CuAgCdGeS3Se (No. 1) | DFT-PBEsol | Hill-averaged shear modulus G_H: 21.87 GPa | VRH-averaged elastic modulus E: 59.36 GPa | Γ-point frequency of the computational cell's topmost phonon branch: 356.9 1/cm | mixing energy relative to Ag2CdGeS3Se and Cu2CdGeS3Se in the Cm structure: 0.072 meV atom⁻¹ | ν (Hill average): 0.357 | polycrystalline longitudinal elastic wave velocity v_l: 4.377 km s⁻¹
Bi2Se2Te (No. 71) | DFT-PBEsol (remark: without LO-TO splitting) | ω_max(Γ): 144 1/cm [experiment: Bi2Se2Te (rhombohedral tetradymite-type, R-3m): highest zone-centre phonon 159 cm⁻¹ (300 K, polarised micro-Raman)]
CdHgZn4S6 (No. 156) | DFT-PBEsol | volume per atom: 21.0 Å^3/atom
ScZr2N2 (Immm) | DFT (r2SCAN) | volume per atom: 14.5 Å^3/atom
Al5InAs6 (No. 162), [1-100] axis strained uniaxially by -3% | hybrid DFT (HSE06) | volume per atom: 18.7 Å^3/atom
InGa3P2Sb2 (No. 6), [100] axis strained uniaxially by -1.5% | DFT (r2SCAN) | lowest zone-center optical phonon frequency (negative if imaginary): 21.07 1/cm
SrCuSb (P-6m2), on the lattice of SrPtSb | DFT (r2SCAN) | mean distance to the closest neighbouring atom: 2.899 angstrom | mean distance d_avg of the 3 nearest atoms from the Cu site: 2.616 angstrom
MgO (No. 225), uniaxial ε_[001] = +2%, ε_⊥ = 0 | evGW0@r2SCAN | theoretical minimum direct energy gap: 7.907 eV [experiment: unstrained MgO (Fm-3m): band gap 7.8 eV (direct)]
Bi4As2Se3 (No. 164) | PBEsol+D3(BJ) | formation energy from the elements: -0.21 eV per atom
BaAg2Se2 (No. 164) | hybrid DFT (HSE06) | theoretical electronic band gap: 1.57 eV
Ag2Se3Mo3O16 (No. 5) | DFT-PBEsol | formation energy from the elements: -1.28 eV per atom
TaMoSi (No. 63) | MACE-MPA-0 (machine-learned potential) | lowest zone-center optical phonon frequency (negative if imaginary): 74.42 1/cm
MgBePH (No. 156) | r2SCAN+D3(BJ) (remark: doubtful: so small a gap may close between the k-points) | theoretical electronic band gap: 0.03 eV
MgGeF4 (No. 38) | HISS | theoretical minimum direct energy gap: 6.599 eV
Ru2GeO (No. 160) | hybrid DFT (HSE06) | lowest zone-center optical phonon frequency (negative if imaginary): 44.41 1/cm
MnP-type PtGe (Pnma) | DFT-PBEsol | formation energy from the elements: -0.51 eV per atom [experiment: formation enthalpy -90.79 kJ/mol (direct synthesis calorimetry)]
Ca2AuP (No. 225) | DFT (r2SCAN) | electron effective mass: 0.17 m_e
Br3F (No. 36), at p = 6 GPa | rVV10 | theoretical electronic band gap: 0.61 eV
La2AgSn3 (No. 8) | hybrid DFT (HSE06) | formation energy from the elements: -0.69 eV per atom
BeMg2ZnSeTe3 (Amm2) | PET-MAD-S 1.6 (machine-learned potential) | bulk modulus B_0: 45 GPa
cubic Zr2C | rMS-RPBEl | electronic density of states near the Fermi level (within about 0.4 eV): 0.410 states/eV per atom
3R-CuAlO2, [0001] axis strained uniaxially by -1% | HSE06+BSE | binding energy of the lowest Q = 0 exciton: 0.547 eV | lowest optically allowed excitonic transition energy: 3.613 eV | refractive index at 589 nm including excitonic effects: 2.460
AuRh3 (No. 187) | DFT-PBEsol | Debye temperature Θ_D from the average sound velocity: 311.9 K
Sr2YNbO6 (No. 12) | DFT-PBEsol (remark: without LO-TO splitting) | ω_max(Γ): 781 1/cm
ordered Cd0.5Zn0.5Se (No. 26) | hybrid DFT (HSE06) | theoretical minimum direct energy gap: 1.825 eV [experiment: Cd0.5Zn0.5Se (alloy, F-43m): band gap 2.1 eV (experimental value quoted from Adachi's 2009 compilation)]
Ta3In (No. 123), +2.4% equibiaxial strain in (100) | HISS+SOC | volume per atom: 19.0 Å^3/atom
K2InBiCl6 (No. 146) | hybrid DFT (HSE06) | theoretical electronic band gap: 3.08 eV
CoCuAu8 (No. 65) | DFT (r2SCAN) (remark: not the ground state) | spin polarisation near the Fermi level: 0.14 % | largest on-site spin moment: 1.965 μB
GaBNAs (No. 187) | r2SCAN+D3(BJ) (remark: without LO-TO splitting) | ω_max(Γ): 940 1/cm
HfRhPtAu (Pmmm) | hybrid DFT (HSE06) | electronic density of states near the Fermi level (within about 0.2 eV): 0.069 states/eV per atom | Hill-averaged shear modulus G_H: 108.4 GPa | VRH-averaged elastic modulus E: 279.9 GPa | ν (Hill average): 0.291 | polycrystalline longitudinal elastic wave velocity v_l: 4.604 km s⁻¹ | shear sound speed (polycrystalline): 2.501 km s⁻¹
Sc2PdAu (No. 123) | DFT-PBEsol | ρλ perpendicular to the c-axis: 8.337 10⁻¹⁶ Ω m² | ρ × λ parallel to the c axis: 8.534 10⁻¹⁶ Ω m²
AgCuAl2Te4 (No. 121) | HISS | theoretical minimum direct energy gap: 1.886 eV | hole eff. mass (directional harmonic avg.): 0.313 m_e | Hill-averaged shear modulus G_H: 22.64 GPa | VRH-averaged elastic modulus E: 59.41 GPa | elastic modulus C11: 72.86 GPa | elastic modulus C12: 45.65 GPa